In the lab, HgGa2S4 (I-4) shows a volume of 22.21 Å³/atom (diffraction). At the r²SCAN+rVV10 level, defect chalcopyrite mercury thiogallate shows a volume of 22.4 Å³/atom.